Simulation summary

Within SCAN, a Sb(Si) center (site 4 of 4) in C8NbSi4Ta3 (P3m1) (25% Sb doping) is found to have a density of states within about 0.4 eV of the Fermi level of 0.248 states/eV per atom.
HgSe2Zn (P3m1) was studied in PET-OMAD-S (machine-learned potential), where its volume equals 25 Å³/atom.
Within PET-OMAD-S (machine-learned potential), MoAs2 (molybdenum diarsenide) (C2/m) is found to have a volume of 17 Å³/atom. Experiment gives MoAs2 (C2) a volume of 16.77 Å³/atom (diffraction).
O4TiV (Cm) was studied in r2SCAN+rVV10 (remark: doubtful: it includes the strain energy of another functional's geometry), where its energy of formation equals -3.0 eV/atom.
Within PBE, In substituting for W in WMoSe4 (P-6m2) (1 in 4) (remark: doubtful: it includes the strain energy of another functional's geometry) is found to have a substitution energy of 4.2 eV.
Within MACE-MPA-0 (machine-learned potential), potassium substituting for rubidium (site 2 of 3) in Rb3CuO2 (P2_1/c) (on 1 of 12 sublattice sites) is found to have a substitution energy of -0.1 eV.
Within LDA, the (001) surface of fcc palladium (11.7 Å thick layer) is found to have a density of states within about 0.2 eV of the Fermi level of 2.202 states/eV per atom.
Within PBEsol, O7ScSi2Y (C2) is found to have an energy of formation of -3.3 eV/atom.
Within PBEsol, the (010) surface of BiGa2In2P3 (Cm) (8.2 Å thick layer) is found to have a surface energy of 0.5 J/m2.
The (11-20) surface of delafossite CuLaO2 (7.7 Å thick layer) was studied in PET-OMat-S (machine-learned potential), where its surface energy equals 0.7 J/m2.
Within PBE, the (110) surface of MgO2Zn (P4/mmm) (4.2 Å thick layer) (remark: doubtful: it includes the strain energy of another functional's geometry) is found to have a surface energy of 0.6 J/m2.
The (101) surface of θ-Al2Cu (I4/mcm) (3.8 Å thick layer) was studied in PBE, where its surface energy equals 1.1 J/m2.
Co4FeMn3P4 (Pm) was studied in PBE, where its density of states within about 0.4 eV of the Fermi level equals 0.567 states/eV per atom, its spin polarisation near the Fermi level equals -31.31 % and its largest spin moment on one atom equals 2.516 μB.
Within rev-vdW-DF2, an isolated sheet of B2CTe (P3m1) (5-layer-thick film) (remark: doubtful: differences from other cells or methods may come from unequal k-meshes, smearings or other settings) is found to have a density of states within about 0.2 eV of the Fermi level of 0.260 states/eV per atom.
Within SevenNet-l3i5 (machine-learned potential), the (010) surface of GeSn2N4 (P21/m) (8.3 Å film) is found to have a surface energy of 1.4 J/m2.
A sheet of Cd2AsPSe6 was studied in PBEsol (remark: doubtful), where its electron affinity equals 4.6 eV.